DFT results

With DFT-HSE06, we obtain for hexagonal MgZn$_2$O$_3$ (P6$_1$) a calculated band gap of 3.36 eV. Experiment gives MgZn2O3 (alloy, P63mc) a band gap of 3.99 eV (film, optical transmission).

With r2SCAN+rVV10, we obtain for cubic BaHgZn$_3$Te$_5$ (P2$_1$3) a formation enthalpy of -0.71 eV per atom.

Calculations on PdSeS (P21/c) with r2SCAN+rVV10 yield a shear modulus G of 24 GPa and a Young's modulus of 62 GPa.

Calculations on Ta2W9Sn (I4/mmm) with DFT-r2SCAN yield a net magnetization of 0.00 μ_B/atom.